DFT results

1. Hf3TiSn8 in P422: optPBE-vdW formation energy -0.14 eV/atom
2. GaAl2P2Sb in Imm2: DFT (PBEsol) (remark: doubtful) mean electronic relative permittivity 11.12, long-wavelength refractive index (mean over directions) 3.336
3. AuLiCu2 in P4/mmm: DFT (PBEsol) bulk modulus 119 GPa
4. La3YO in Pm-3m, at 1.5 GPa: SCAN+rVV10 volume 26.8 Å³/atom
5. Ba2CuO2F2 in I4/mmm: WC volume 15.8 Å³/atom
6. ZrCu2Ni2Ga in Imm2, +0.5% biaxial strain in the (001) plane: r²SCAN+SOC density of states within about 0.2 eV of the Fermi level 0.696 states/eV per atom
7. Li2H4O2BrI in Pmm2, +1% uniaxial strain along [001]: GW (G₀W₀@r²SCAN) calculated smallest direct gap 6.461 eV
8. HfZrCN in P4/mmm: DFT (PBEsol) elastic Debye temperature 627.1 K
9. ZrNiGe in P63mc: DFT (r2SCAN) lattice constant a 4.090 Å, lattice constant c 6.573 Å, density 7.760 g/cm³, mean distance to the nearest neighbour 2.501 Å
10. In2Al4N3As3 in P3m1: DFT (LDA) formation energy -0.46 eV/atom
11. Sr2SSe in P4/mmm: DFT (LDA) volume 27.3 Å³/atom
12. Rh2Ni2MgIn3 in Fmmm: DFT (PBEsol) density of states within about 0.4 eV of the Fermi level 0.532 states/eV per atom, highest zone-centre vibration of the computed cell 298.0 cm⁻¹, energy of mixing from RhNiMg2 and RhNiIn2 in the P4/mmm structure -50.57 meV/atom
13. Na2BiSbSe4 in P2/m: PBEsol+D3(BJ) (remark: doubtful: it includes the strain energy of another functional's geometry) formation energy -0.67 eV/atom
14. cotunnite-type calcium difluoride: DFT (PBEsol) (remark: without LO-TO splitting) highest zone-center phonon 418 cm-1 [experiment: CaF2 (fluorite, Fm-3m): highest zone-centre phonon = 320 cm⁻¹ (Raman spectroscopy)]
15. VPd2Pt in P4/mmm, -1.6% biaxial strain in the (100) plane: HISS (remark: doubtful: the cells may be in different spin or electronic states, so their differences needn't come from the stated change) density of states within about 0.2 eV of the Fermi level 0.394 states/eV per atom, spin polarisation near the Fermi level 10.32 %, largest spin moment on one atom 1.911 μB, energy relative to the unstrained cell -8.445 meV/atom, mean in-plane stress, positive in tension -3.527 GPa
16. MgCdZn2S4 in I-42m: r²SCAN+D3(BJ)-ATM formation energy -1.14 eV/atom